Calculated properties

| compound | symmetry | system | experiment | functional | result |
|---|---|---|---|---|---|
| Mg₃Zn₅O₈ (magnesium zinc oxide) | No. 8 | Al-on-Zn substitution (site 2 of 4), 1/10 substitution | - | DFT-r2SCAN | energy of substitution -2.38 eV |
| Hf₂SSe₃ | No. 164 | 2D form, 2 monolayers | bulk Hf2SSe3 (alloy, P-3m1): band gap 1.35 eV (300 K, optical absorption edge) | r2SCAN+D3(BJ) | computed band gap Eg 0.96 eV |